Calculated properties

formula & symmetry & case & lab value & theory & remark & result \\
\hline
Cd3Sn2Se2Te3 & C2/m & using the Pb3Sn2Se2Te3 cell parameters & - & r2SCAN & doubtful: the gap is so narrow that the bands may be crossed or inverted & calculated smallest direct gap 0.733 eV \\
Zr3B2 & P4/mbm & - & - & r2SCAN+SOC & - & cell volume per atom 15.2 Å³/atom \\
stibivanite (Sb2VO5) & C2/c & FM & Sb2VO5 (C2/c): volume 14.76 Å³/atom (diffraction) & r2SCAN & - & cell volume per atom 14.9 Å³/atom \\
MgAg2F8 & I422 & - & - & HSE06 & - & calculated smallest direct gap 3.270 eV; median photon energy hν for optical transitions 6.279 eV \\